- F6 Ge1 K1 Na1 (space group Pnma, no. 62): r²SCAN + SOC spin splitting ΔE$_{VB}$ 0.00 meV, valence-band spin-splitting coefficient α 0.00 eV Å, CB spin splitting 0.00 meV, linear spin-splitting coefficient of the conduction band 0.00 eV Å
- Rh5 Sc4 Zn1 (space group P4/mmm, no. 123): r2SCAN optical absorption per unit volume of a small spherical particle in water between 400 and 700 nm 21 μm²/μm³, optical absorption per unit volume of a small spherical particle in water between 700 and 1350 nm 5.3 μm²/μm³
- LaSi3 (space group Cmcm): r2SCAN imaginary part of the interband dielectric function at 3 eV 12, imaginary part of the interband dielectric function at 5 eV 10
- NiAs2 (space group Pbca): r2SCAN average volume per atom 16 Å³ per atom [observed: volume 15.86 Å³/atom (diffraction)]
- F6 K2 Li1 Pd1 (space group I4/mmm, no. 139): r2SCAN closest Li–F contact distance 1.96 Å, closest Pd–F contact distance 1.96 Å, closest K–F contact distance 2.84 Å
- Br4 Cs1 In1 Mn1 (space group P2$_{1}$/m, no. 11): r²SCAN+U+rVV10 closest Mn–Br contact distance 2.48 Å, closest In–Br contact distance 3.10 Å, closest Cs–Br contact distance 3.54 Å
- C$_{4}$H$_{4}$CuIN$_{2}$S (space group P$\bar{1}$, no. 2): r²SCAN+rVV10 mean Bader basin volume V$_{Bader}$ of Cu 13.9 Å3, mean Bader basin volume V$_{Bader}$ of C 9.2 Å3, mean Bader basin volume V$_{Bader}$ of N 12.9 Å3, mean Bader basin volume V$_{Bader}$ of H 5.2 Å3, mean Bader basin volume V$_{Bader}$ of S 27.5 Å3, mean Bader basin volume V$_{Bader}$ of I 45.8 Å3
- BaSnN2 (space group I-42d): r2SCAN closest Sn–N contact distance 2.08 Å, closest Ba–N contact distance 2.75 Å
- Cl6 K1 Rb2 Rh1 (space group P$\bar{3}$m1, no. 164): r²SCAN+rVV10 modulus of rigidity (G) 7.6 GPa, Young's modulus E 18.8 GPa, transverse contraction ratio 0.23, theoretical density 2.78 g/cc, bulk modulus 11.5 GPa, universal anisotropy factor A$_{U}$ 0.96
- RaSrMgP2 (space group Cmc21): r²SCAN+rVV10 energy offset between the first and second valence bands 0.03 eV
- In1 Mn1 O3 (space group P6$_{3}$/mmc, no. 194): r²SCAN+U electron effective mass 0.76 mₑ
- Ac1 O6 Pa1 Sr2 (space group P2$_{1}$/c, no. 14): r2SCAN main component V$_{zz}$ of the EFG tensor at Pa 17.0 ×10²¹ V/m², η$_{Q}$(Pa) 0.74
- Co1 Cu1 La2 Zn1 (space group P2$_{1}$/m, no. 11): r2SCAN Fermi-level density of states 0.69 per eV per atom
- Ti4AuSiC2 (space group P-6m2): r2SCAN imaginary part of the interband dielectric function at 0.5 eV 46, imaginary part of the interband dielectric function at 0.75 eV 51, imaginary part of the interband dielectric function at 1 eV 53, imaginary part of the interband dielectric function at 1.25 eV 33, imaginary part of the interband dielectric function at 1.5 eV 25, imaginary part of the interband dielectric function at 2 eV 16
- Rb5NbO4F2 (space group Amm2): r2SCAN electron DOS mass m$_{de}$ 0.58 mₑ, effective conduction band density of states (300 K) 1.1e+19 cm^-3, energy difference between the first and second conduction bands 1.60 eV, effective mass of a hole (m*$_{h}$) 6.8 mₑ, m$_{dh}$* 15 mₑ, effective density of states in the valence band at room temperature 1.5e+21 cm^-3
- Pt3Bi4 (space group C2/m): r²SCAN+rVV10 optical absorption per unit volume of a small spherical particle in water between 400 and 700 nm 16 μm²/μm³, optical absorption per unit volume of a small spherical particle in water between 700 and 1350 nm 3.4 μm²/μm³